Compound & Space group & System & Theory & Remark & Average volume per atom [Å³ per atom] & experiment \\
\hline
trigonal S2Se4Sn2Ta & P3m1 & - & rev-vdW-DF2 & - & 23.8 & - \\
BeMg3S2Se2 & R3m & -1.5% biaxial strain in the (10-10) plane & PBEsol & - & 21.8 & - \\
orthorhombic ordered Si0.25Ge0.75 & Imm2 & - & r2SCAN+rVV10 & - & 21.8 & - \\
PdIn2Br4Cl2 & I4/mmm & -0.5% uniaxial strain along [001] & r2SCAN-L & - & 28.4 & - \\
tetragonal Se4Ti5 & I4/m & at 5 GPa & HSE06 & - & 17.0 & - \\
Ta3CaN & Cmcm & - & PBEsol & - & 16.6 & - \\
NbPtS4 & P2/m & - & optB88-vdW & - & 20.2 & - \\
Mo4GaGeC2 & P-6m2 & -1.5% uniaxial strain along [0001] & PET-MAD-S 1.6 (machine-learned potential) & - & 13.2 & - \\
B2 TiPd & Pm-3m & - & PBEsol & - & 15.4 & volume = 16.08 Å³/atom (diffraction) \\
MgZr2ScRu2 & I4/mmm & - & r²SCAN & - & 19.0 & - \\
LaFeCuAl5 & Imm2 & - & MACE-MPA-0 (machine-learned potential) & - & 17.5 & - \\
monoclinic Ag3P11 & Cm & -1% biaxial strain parallel to (100) & PBEsol & - & 19.6 & unstrained Ag3P11 (Cm): volume = 20.31 Å³/atom (diffraction) \\
γ''-iron mononitride & - & - & PBEsol & - & 9.2 & volume = 9.99 Å³/atom (diffraction) \\
monoclinic Cr2PdTe4 & C2/m & - & PET-OMat-S (machine-learned potential) & not the ground state & 24.0 & - \\
trigonal ordered In0.5Al0.5As & P3m1 & -3% biaxial strain parallel to (11-20) & r²SCAN & - & 24.6 & - \\
Y3PdMg2 & P4/mmm & - & r²SCAN & - & 25.3 & - \\
triclinic AsB5P2Sb2 & P1 & 44% unlike-species pairs, P1 ordering & PBEsol & - & 14.2 & - \\
orthorhombic Bi3Sc4Se & Cmmm & at 4.5 GPa & PET-OMAD-S (machine-learned potential) & - & 23.1 & - \\
tetragonal BrCl5Rb2Ti & I4mm & ε_[110] = +1.5%, uniaxial & PET-OMat-S (machine-learned potential) & - & 31.0 & - \\
cubic Ni3Pb & Pm-3m & - & MACE-MPA-0 (machine-learned potential) & - & 13.8 & - \\
C6H11NO2 & Pna21 & - & r2SCAN+D3(BJ) & - & 7.6 & - \\
rhombohedral GaMn4Sn3 & R3 & - & SevenNet-l3i5 (machine-learned potential) & - & 17.8 & - \\
U2Pt2In & P4/mbm & - & MACE-MPA-0 (machine-learned potential) & not the ground state & 22.1 & - \\
tetragonal Co2Cu2MoTa3 & P4mm & - & SevenNet-l3i5 (machine-learned potential) & - & 14.2 & - \\